When Ca2SnO4 (calcium tin oxide) (Pbam) is calculated with GGA-PBEsol, the mean atomic volume is 12.9 Å³/atom. In experiments on it, the volume is 13.02 Å³/atom (diffraction). We ran HSE on orthorhombic TiCaO3 (Pnma) and found that its mean atomic volume is 11.1 Å³/atom. Experiment gives TiCaO3 (Pnma) a volume of 11.18 Å³/atom (diffraction). When Mg2ZnO3 (magnesium zinc oxide) (Cmc21) is calculated with HSE, the mean atomic volume is 11.8 Å³/atom. We ran r²SCAN on BaZn2O3 (barium zinc oxide) (Cmc21) and found that its mean atomic volume is 14.9 Å³/atom.